{"formula": "copper gallium iodide CuGaI4", "sg": "No. 82", "case": "at 1.5 gigapascals", "xc": "CHGNet 0.3.0+D3(BJ) (machine-learned potential)", "remark": "without LO-TO splitting", "top zone-centre optical mode [cm-1]": 176}
{"formula": "platinum tin germanide Pt10SnGe", "sg": "No. 2", "xc": "MACE-MPA-0 (machine-learned potential)", "remark": "without LO-TO splitting", "top zone-centre optical mode [cm-1]": 186}
{"formula": "H2InF5", "sg": "No. 1", "xc": "r²SCAN+D3(BJ)", "remark": "without LO-TO splitting", "top zone-centre optical mode [cm-1]": 2989}
{"formula": "Hf4PtPd", "sg": "P4/mmm", "xc": "MACE-MPA-0 (machine-learned potential)", "remark": "without LO-TO splitting", "top zone-centre optical mode [cm-1]": 168}
{"formula": "SrLaAuSTe2", "sg": "Cmcm", "case": "+1.6% biaxial strain in the (001) plane", "xc": "GGA-PBEsol", "remark": "without LO-TO splitting", "top zone-centre optical mode [cm-1]": 248}
{"formula": "lutetium gold gallium sulfide LuAu2GaS4", "sg": "No. 82", "xc": "HSE", "remark": "without LO-TO splitting", "top zone-centre optical mode [cm-1]": 348}
{"formula": "B2 RuZr", "sg": "Pm-3m", "xc": "LDA", "remark": "without LO-TO splitting", "top zone-centre optical mode [cm-1]": 192}
{"formula": "La2GaZn2Ge", "sg": "P-6m2", "xc": "GGA-PBEsol", "remark": "without LO-TO splitting", "top zone-centre optical mode [cm-1]": 235}
{"formula": "Y-Os compound YOs", "sg": "No. 194", "xc": "GGA-PBEsol", "remark": "without LO-TO splitting", "top zone-centre optical mode [cm-1]": 267}
{"formula": "CuAu-ordered AgInSe2", "xc": "GGA-PBEsol", "remark": "without LO-TO splitting", "top zone-centre optical mode [cm-1]": 204, "experiment": "AgInSe2 (I-42d): highest zone-centre phonon 219 cm⁻¹ (single crystal, polarised far-infrared reflectivity at room temperature)"}
{"formula": "PbBiO2Br", "sg": "I4mm", "xc": "r²SCAN", "remark": "without LO-TO splitting", "top zone-centre optical mode [cm-1]": 429}
{"formula": "KCuSe", "sg": "Cmcm", "xc": "r²SCAN+D3(BJ)-ATM", "remark": "without LO-TO splitting", "top zone-centre optical mode [cm-1]": 332}
{"formula": "Zn2Y2Cu2As3P", "sg": "No. 8", "case": "under biaxial strain of +2% in the (001) plane", "xc": "GAM", "remark": "without LO-TO splitting", "top zone-centre optical mode [cm-1]": 259}
{"formula": "gamma-TiAl", "sg": "P4/mmm", "xc": "r²SCAN", "remark": "without LO-TO splitting", "top zone-centre optical mode [cm-1]": 315}
{"formula": "thortveitite-type In2Si2O7", "xc": "GGA-PBEsol", "remark": "without LO-TO splitting", "top zone-centre optical mode [cm-1]": 1131, "experiment": "highest zone-centre phonon 1175 cm⁻¹ (infrared spectroscopy)"}
{"formula": "hafnium vanadium germanide HfVGe4", "sg": "No. 12", "xc": "PET-OMat-S (machine-learned potential)", "remark": "without LO-TO splitting", "top zone-centre optical mode [cm-1]": 230}
{"formula": "MnOsAl", "sg": "P4/nmm", "case": "-2% uniaxial strain along [100]", "xc": "PET-OMat-S (machine-learned potential)", "remark": "without LO-TO splitting", "top zone-centre optical mode [cm-1]": 360}
{"formula": "Ti-Ta-Nb compound TiTaNb", "sg": "No. 107", "xc": "PET-OMat-S (machine-learned potential)", "remark": "without LO-TO splitting", "top zone-centre optical mode [cm-1]": 179}
{"formula": "Sn2S3Se", "sg": "No. 6", "xc": "r²SCAN+rVV10", "remark": "without LO-TO splitting", "top zone-centre optical mode [cm-1]": 330}
{"formula": "Bi2S2Te", "sg": "No. 12", "case": "uniaxially strained by -1.5% along [100]", "xc": "HSE06+D3(BJ)", "remark": "without LO-TO splitting", "top zone-centre optical mode [cm-1]": 261}
{"formula": "HfTiBS", "sg": "P63mc", "xc": "GGA-PBEsol", "remark": "without LO-TO splitting", "top zone-centre optical mode [cm-1]": 594}
{"formula": "Na2GeN2", "sg": "No. 139", "case": "under biaxial strain of -1.5% in the (100) plane", "xc": "HSEsol", "remark": "without LO-TO splitting", "top zone-centre optical mode [cm-1]": 1028}
{"formula": "cubic BaZrO3", "sg": "Pm-3m", "case": "+4.5% shear strain between [110] and [001]", "xc": "LDA", "remark": "without LO-TO splitting", "top zone-centre optical mode [cm-1]": 544, "experiment": "unstrained BaZrO3 (cubic perovskite, Pm-3m): highest zone-centre phonon 516 cm⁻¹ (single crystal, infrared reflectivity with Kramers-Kronig analysis)"}
{"formula": "indium sulfide In2S3", "sg": "No. 12", "xc": "PET-OMat-S (machine-learned potential)", "remark": "without LO-TO splitting", "top zone-centre optical mode [cm-1]": 293, "experiment": "In2S3 (beta, I41/amd): highest zone-centre phonon 368 cm⁻¹ (300 K, Raman)"}